Calculated properties

* C12H30I4N2 (C2/m), at 6 GPa: WC volume 8.4 Å³ per atom [lab value: C12H30I4N2 (C2/m) at ambient pressure: volume 11.72 Å³/atom (295 K, diffraction)]
* delafossite CuLaO2, under biaxial strain of -1.5% in the (11-20) plane: r2SCAN meta-GGA volume 17.8 Å³ per atom [lab value: unstrained CuLaO2 (R-3m): volume 18.10 Å³/atom (diffraction)]
* Sn2Cu4Te5S (Cm): r2SCAN meta-GGA volume 26.4 Å³ per atom
* Cr3MnTe4 (P-42m): GGA-PBEsol volume 25.3 Å³ per atom